ordered Sn0.5Ge0.5 [C2/m, #12] (biaxially strained by +4.5% in the (010) plane) was studied in DFT-PBE (remark: doubtful), where its mean Fermi speed equals 8.922 10⁵ m/s.

Within DFT-PBEsol, B2 RuZr (pressure: 4 GPa) (remark: doubtful) is found to have a mean Fermi speed of 6.539 10⁵ m/s.

VAs [P63/mmc, #194] was studied in DFT (r2SCAN) (remark: doubtful), where its mean Fermi speed equals 2.078 10⁵ m/s.

BiIn2 [P6/mmm, #191] was studied in DFT-PBE, where its mean Fermi speed equals 9.376 10⁵ m/s.

Within LAK, HfN [P63/mmc, #194] (remark: doubtful) is found to have a mean Fermi speed of 5.205 10⁵ m/s.

Within DFT-PBEsol, NiFe [P-6m2] (-0.8% uniaxial strain along [1-100]) is found to have a mean Fermi speed of 3.334 10⁵ m/s, a spin polarization P close to the Fermi level of -46.06 %, a highest spin magnetic moment among all atomic sites of 2.413 μB, an E_strain of 0.556 meV per atom and a uniaxial tensile stress (negative in compression) of -1.673 GPa. In experiments on unstrained NiFe (alloy, Fm-3m), the ordered moment is 2.6 μB (for Fe, neutron diffuse scattering).

Ge [P63/mmc] was studied in PBE+SOC (remark: doubtful), where its mean Fermi speed equals 12.35 10⁵ m/s.

Within DFT-PBE, PtCu [P4/mmm, #123] is found to have a mean Fermi speed of 4.122 10⁵ m/s.